Relaxed structures from a DFT study of 3C-SiC (F-43m) with V on 1.56% of the Si sites (7.6×10²⁰ cm⁻³); periodic array of neutral dopants, at the undoped r2SCAN lattice

They can include metastable forms, forms that only their symmetry keeps from distorting, and reference structures, such as a clean host or a free molecule. Many lattices were held, and may come from another functional.

A doped cell (64 C, 63 Si and 1 V atoms, net moment 1 μB), relaxed in r2SCAN on the undoped crystal's lattice:
128
Lattice="0 8.7134 8.7134 8.7134 0 8.7134 8.7134 8.7134 0" pbc="T T T"
V 0 0 0
Si 4.357 4.357 -0.001
C 1.133 1.133 1.133
C 3.274 3.274 1.089
C 5.44 5.44 1.089
C 7.58 7.58 1.133
Si 4.357 2.179 2.179
Si 2.179 4.357 2.179
Si 6.535 4.356 2.179
Si 4.356 6.535 2.179
C 3.274 1.089 3.274
C 1.089 3.274 3.274
C 5.445 3.268 3.268
C 3.268 5.445 3.268
C 7.624 5.44 3.274
C 5.44 7.624 3.274
C 9.804 7.623 3.27
C 7.623 9.804 3.27
Si 4.357 -0.001 4.357
Si 2.179 2.179 4.357
Si 6.535 2.179 4.356
Si -0.001 4.357 4.357
Si 4.357 4.357 4.357
Si 8.715 4.357 4.357
Si 2.179 6.535 4.356
Si 6.535 6.535 4.357
Si 10.893 6.534 4.358
Si 4.357 8.715 4.357
Si 8.713 8.713 4.357
Si 6.534 10.893 4.358
C 5.44 1.089 5.44
C 3.268 3.268 5.445
C 7.624 3.274 5.44
C 1.089 5.44 5.44
C 5.445 5.445 5.445
C 9.803 5.445 5.445
C 3.274 7.624 5.44
C 7.624 7.624 5.446
C 11.981 7.624 5.445
C 5.445 9.803 5.445
C 9.803 9.803 5.446
C 7.624 11.981 5.445
Si 4.356 2.179 6.535
Si 2.179 4.356 6.535
Si 6.535 4.357 6.535
Si 10.893 4.358 6.534
Si 4.357 6.535 6.535
Si 8.714 6.535 6.535
Si 13.068 6.534 6.534
Si 6.535 8.714 6.535
Si 10.892 8.713 6.535
Si 4.358 10.893 6.534
Si 8.713 10.892 6.535
Si 6.534 13.068 6.534
C 7.58 1.133 7.58
C 5.44 3.274 7.624
C 9.804 3.27 7.623
C 3.274 5.44 7.624
C 7.624 5.446 7.624
C 11.981 5.445 7.624
C 1.133 7.58 7.58
C 5.446 7.624 7.624
C 9.803 7.624 7.624
C 14.156 7.623 7.623
C 3.27 9.804 7.623
C 7.624 9.803 7.624
C 11.981 9.803 7.624
C 5.445 11.981 7.624
C 9.803 11.981 7.624
C 7.623 14.156 7.623
Si 4.357 4.357 8.715
Si 8.713 4.357 8.713
Si 6.535 6.535 8.714
Si 10.892 6.535 8.713
Si 4.357 8.713 8.713
Si 8.713 8.713 8.713
Si 13.07 8.713 8.713
Si 6.535 10.892 8.713
Si 10.892 10.892 8.714
Si 15.239 10.901 8.716
Si 8.713 13.07 8.713
Si 10.901 15.239 8.716
C 7.623 3.27 9.804
C 5.445 5.445 9.803
C 9.803 5.446 9.803
C 3.27 7.623 9.804
C 7.624 7.624 9.803
C 11.981 7.624 9.803
C 5.446 9.803 9.803
C 9.803 9.803 9.803
C 14.156 9.804 9.804
C 7.624 11.981 9.803
C 11.981 11.981 9.803
C 9.804 14.156 9.804
Si 6.534 4.358 10.893
Si 4.358 6.534 10.893
Si 8.713 6.535 10.892
Si 6.535 8.713 10.892
Si 10.892 8.714 10.892
Si 15.239 8.716 10.901
Si 8.714 10.892 10.892
Si 13.068 10.893 10.893
Si 17.424 10.901 10.901
Si 10.893 13.068 10.893
Si 8.716 15.239 10.901
Si 10.901 17.424 10.901
C 7.624 5.445 11.981
C 5.445 7.624 11.981
C 9.803 7.624 11.981
C 7.624 9.803 11.981
C 11.981 9.803 11.981
C 9.803 11.981 11.981
C 14.159 11.981 11.981
C 11.981 14.159 11.981
Si 6.534 6.534 13.068
Si 8.713 8.713 13.07
Si 10.893 10.893 13.068
Si 13.07 13.07 13.07
C 7.623 7.623 14.156
C 9.804 9.804 14.156
C 11.981 11.981 14.159
C 14.159 14.159 14.159
Si 10.901 8.716 15.239
Si 8.716 10.901 15.239
Si 17.424 15.239 15.239
Si 15.239 17.424 15.239
Si 10.901 10.901 17.424
Si 15.239 15.239 17.424
